crystal; symmetry; system; theory; remark; result; experimental value
MgNiGaO4; Imma, no. 74; +0.5% biaxial strain in the (100) plane; BEEF-vdW; -; "DOS within ~0.4 eV of EF 0.195 states/eV per atom; spin polarization ratio near the Fermi energy 80.77 %; largest single-site spin moment (m_max) 0.771 μB"; -
BaAgSi6; P4/mmm; -; DFT (PBEsol); -; softest optical mode frequency at q = 0 (negative if unstable) 58.83 cm^-1; -
Hf2Ni3Cu3; R32; -; r2SCAN meta-GGA; -; average volume per atom 13.3 Å³/atom; -
Ca2YPt2PdGa3; Amm2, no. 38; at 3 GPa; PET-MAD-S 1.6 (machine-learned potential); doubtful: it relaxed to a cell whose proportions differ from the given one's by over 8%; average volume per atom 19.1 Å³/atom; -
Ca2VO4; I4/mmm, no. 139; -; PET-OMat-S (machine-learned potential); -; "second-order elastic constant C44 73.79 GPa; Hill-averaged Poisson ratio 0.283; polycrystalline longitudinal elastic wave velocity vl 7.708 km s⁻¹; polycrystalline transverse sound velocity 4.242 km s⁻¹; Debye temperature derived from elastic moduli 605.8 K"; -
ordered Mg0.5Zn0.5O; C2/m, no. 12; +3% biaxial strain in the (001) plane, other dimensions held; HSE06 hybrid DFT; -; computed direct band gap 3.608 eV; Mg0.5Zn0.5O (alloy, P63mc): band gap 4.5 eV (film)
Sn4Se3SC4N4F4; Pm; +0.75% biaxial strain in the (001) plane; rev-vdW-DF2; -; computed direct band gap 2.772 eV; -
TlNaZn3O4; Cm, no. 8; -; EV93; doubtful; hole effective mass (harmonic mean over directions) 1.694 mₑ; -